Ti3CN2 (space group C2/m) was studied in optB88-vdW, where its formation enthalpy equals -1.72 eV/atom. Within PET-OMAD-S (machine-learned potential), Al2GaIn2P5 (space group Cm) is found to have a formation enthalpy of -0.38 eV/atom. Within PBE+D3, Cd6S2SeTe3 (space group Cm) (remark: doubtful: it includes the strain energy of another functional's geometry) is found to have a formation enthalpy of -0.51 eV/atom. In experiments on InP (F-43m), the formation enthalpy is -70.2 kJ/mol (give or take 0.023, from red phosphorus, at 298 K, by solution calorimetry in liquid tin). Within PBE, zinc-blende InP (space group F-43m) is found to have a formation enthalpy of -0.24 eV/atom. Within PBE, ZnPbTe2 (space group R-3m) is found to have a formation enthalpy of -0.25 eV/atom. GaLiCs2Cl6 (space group P4/mmm) was studied in PBE, where its formation enthalpy equals -1.62 eV/atom. Within RPBE, stannite ZnCu2SiTe4 (remark: doubtful: it includes the strain energy of another functional's geometry) is found to have a formation enthalpy of -0.08 eV/atom. Within MACE-MPA-0 (machine-learned potential), CaPbHf2O6 (space group P4mm) is found to have a formation enthalpy of -3.09 eV/atom.